| crystal | symmetry | case | functional | result | measured |
|---|---|---|---|---|---|
| PbSe2 | I4/mcm | at 0.5 GPa | r2SCAN meta-GGA | length of lattice vector a 6.460 Å; length of lattice vector c 7.770 Å; theoretical density 7.480 g/cm^3; mean nearest-neighbour (NN) spacing 2.647 Å; shortest Pb–X distance (X in the first shell) 3.192 Å; longest center-to-vertex distance in the Pb coordination polyhedron 3.192 Å | PbSe2 (I4/mcm) at ambient pressure: a = 6.427, c = 7.703 Å (powder X-ray diffraction) |
| Ge$_{5}$SiN$_{8}$ | F-43m | -1.5% (111) biaxial strain | r2SCAN meta-GGA | length of lattice vector a 8.068 Å; theoretical density 6.368 g/cm^3; mean nearest-neighbour (NN) spacing 1.862 Å; shortest N–X distance (X in the first shell) 1.789 Å; longest center-to-vertex distance in the N coordination polyhedron 1.991 Å; relative change in the (111) interplanar spacing 0.461 % | - |
| La$_{3}$YO (lanthanum yttrium oxide) | Pm-3m | 1.5 GPa | r2SCAN meta-GGA | length of lattice vector a 5.146 Å; theoretical density 6.355 g/cm^3; mean nearest-neighbour (NN) spacing 2.786 Å; shortest O–X distance (X in the first shell) 2.573 Å; longest center-to-vertex distance in the O coordination polyhedron 2.573 Å; volumetric change -2.682 % | - |
| SbScO$_{3}$ | R3m | - | r2SCAN meta-GGA | length of lattice vector a 5.857 Å; length of lattice vector c 7.466 Å; theoretical density 4.822 g/cm^3; mean nearest-neighbour (NN) spacing 2.009 Å; mean bond length at the Sc site for 6-fold coordination 2.141 Å | - |
| scheelite SrWO4 | I41/a | - | r2SCAN meta-GGA | length of lattice vector a 5.431 Å; length of lattice vector c 11.93 Å; theoretical density 6.330 g/cm^3; mean nearest-neighbour (NN) spacing 1.918 Å; shortest Sr–X distance (X in the first shell) 2.578 Å; longest center-to-vertex distance in the Sr coordination polyhedron 2.616 Å | a = 5.4, c = 11.91 Å (scheelite type), density = 6.35 g/cm³ (scheelite, calculated from X-ray cell) |
| AuNCO | R-3 | 4 GPa | r2SCAN meta-GGA | length of lattice vector a 15.62 Å; length of lattice vector c 5.334 Å; theoretical density 6.340 g/cm^3; mean nearest-neighbour (NN) spacing 1.405 Å; mean bond length between the Au site and its 2 nearest neighbours 2.058 Å | - |
| Ag$_{3}$TiF$_{7}$ (silver titanium fluoride) | R3m | - | DFT (PBEsol) | length of lattice vector a 7.183 Å; length of lattice vector c 9.621 Å; theoretical density 5.845 g/cm^3; mean nearest-neighbour (NN) spacing 2.048 Å; mean bond length at the Ag site for 9-fold coordination 2.583 Å | - |
| MgZnO$_{2}$ (magnesium zinc oxide) | R3m | 6 GPa | r2SCAN meta-GGA | length of lattice vector a 3.188 Å; length of lattice vector c 15.50 Å; theoretical density 4.444 g/cm^3; mean nearest-neighbour (NN) spacing 1.941 Å; shortest O–X distance (X in the first shell) 1.936 Å; longest center-to-vertex distance in the O coordination polyhedron 1.960 Å | - |